DFT results

crystal	space group	system	method	remark	result	measured
Hf$_{2}$SnS$_{4}$Se$_{2}$	No. 156	-	GAM	-	theoretical maximum bandgap in the neighbourhood of the Fermi energy 0.658 eV; theoretical energy separation between the highest filled and lowest empty states 0.658 eV	-
AgCrP$_{2}$S$_{6}$	No. 13	point defect $\mathrm{Hg_{Ag}}$, on 1 of 4 sublattice sites	DFT-HSE06	not the ground state	theoretical maximum bandgap in the neighbourhood of the Fermi energy 1.668 eV; theoretical energy separation between the highest filled and lowest empty states 0.000 eV; M$_{tot}$ per cell 11 μB; largest on-site spin moment 2.878 μB	undoped AgCrP2S6 (P2/c): optical gap = 1.32 eV (300 K, absorption onset from transmission and reflection)
TiSnPt$_{2}$S$_{8}$	No. 156	-	DFT-HSE06	-	theoretical maximum bandgap in the neighbourhood of the Fermi energy 0.727 eV; theoretical energy separation between the highest filled and lowest empty states 0.727 eV	-
CdSnO$_{3}$	No. 161	point defect $\mathrm{F_{i}}^{0}$, 40-atom supercell	HSEsol	-	theoretical maximum bandgap in the neighbourhood of the Fermi energy 1.714 eV; theoretical energy separation between the highest filled and lowest empty states 1.714 eV; M$_{tot}$ per cell 1 μB; largest on-site spin moment 0.732 μB	undoped CdSnO3 (perovskite): band gap = 3.0 eV
MgHfN$_{2}$	No. 141	-	DFT-HSE06	-	theoretical maximum bandgap in the neighbourhood of the Fermi energy 1.804 eV; theoretical energy separation between the highest filled and lowest empty states 1.804 eV	-
CsFe2S3	C2/m	-	DFT-r2SCAN	-	theoretical maximum bandgap in the neighbourhood of the Fermi energy 1.140 eV; theoretical energy separation between the highest filled and lowest empty states 1.140 eV	-
AlBr4	P-1	-	SCAN0	-	theoretical maximum bandgap in the neighbourhood of the Fermi energy 4.424 eV; theoretical energy separation between the highest filled and lowest empty states 4.424 eV	-
Cd2Zn4SSe5	Cm	Hg substituting for Zn (site 4 of 4), 1 in 12	DFT (LDA)	-	theoretical maximum bandgap in the neighbourhood of the Fermi energy 0.746 eV; theoretical energy separation between the highest filled and lowest empty states 0.746 eV	-
Sc$_{2}$MoO$_{6}$	No. 136	point defect $\mathrm{Va_{Mo}}^{0}$, 36-atom supercell	DD-r2SCANH	-	theoretical maximum bandgap in the neighbourhood of the Fermi energy 2.875 eV; theoretical energy separation between the highest filled and lowest empty states 2.875 eV; M$_{tot}$ per cell 2 μB; largest on-site spin moment 0.843 μB	-
Y$_{2}$ScInN$_{4}$	No. 25	point defect $\mathrm{Sc_{Y}}^{0}$ (site 1 of 2), 32-atom supercell	DFT-HSE06	-	theoretical maximum bandgap in the neighbourhood of the Fermi energy 1.844 eV; theoretical energy separation between the highest filled and lowest empty states 1.844 eV	-
Ca$_{3}$Sn$_{2}$O$_{7}$	No. 36	-	DD-r2SCANH	-	theoretical maximum bandgap in the neighbourhood of the Fermi energy 5.610 eV; theoretical energy separation between the highest filled and lowest empty states 5.610 eV	-
Ga$_{3}$Se$_{2}$S	No. 156	point defect $\mathrm{P_{S}}$ (site 2 of 2), on 1 of 6 sublattice sites	DD-RSH-CAM	-	theoretical maximum bandgap in the neighbourhood of the Fermi energy 1.329 eV; theoretical energy separation between the highest filled and lowest empty states 0.155 eV; largest on-site spin moment 0.286 μB	-